DFT results

Rb2MnBr4 [P4/mmm] by r2SCAN+U -> ΔEf -1.61 eV atom⁻¹
K2CaSnO4 [I-4] by r²SCAN -> ΔEf -2.07 eV atom⁻¹
vanadium oxide dichloride [Imm2] by r²SCAN -> ρ_calc 2.91 g cm⁻³, energy above the lowest-energy combination of other phases -41 meV/atom, atomisation energy per atom 4.46 eV atom⁻¹ [experiment: VOCl2 (Immm): density = 2.88 g/cm³ (293 K, pycnometry)]
Tl2Mn3Se4 [P42/mcm] by HSE06 -> Eg (HSE06) 2.44 eV
Tl2Cd3PoTe3 [P21/m] by HSE06 -> computed VBM–CBM gap 0.90 eV
plumbous oxide [P4/nmm] by r²SCAN -> cell volume per atom 21.2 Å³ per atom [experiment: volume = 19.84 Å³/atom (diffraction)]
Rb3Mn2F9 [C2] by r2SCAN+U+rVV10 (remark: the magnetic order is undecided) -> net magnetic moment μ 0.57 μB/atom
Ba2SbTe [P21/c], no spin by r²SCAN -> ΔEf -1.59 eV atom⁻¹
LiMnAs [P4/nmm] by r²SCAN -> ΔEf -0.71 eV atom⁻¹
MgTeS3O12 [R3] by r²SCAN -> ρ_calc 2.81 g cm⁻³, energy above the lowest-energy combination of other phases 43 meV/atom, atomisation energy per atom 4.27 eV atom⁻¹
V2MoO8 [P1] by r2SCAN+rVV10 -> cell volume per atom 12.9 Å³ per atom [experiment: V2MoO8 (Cmm2): volume = 13.18 Å³/atom (diffraction)]
Rh2TlBi [P-6m2] by r²SCAN -> ΔEf -0.07 eV atom⁻¹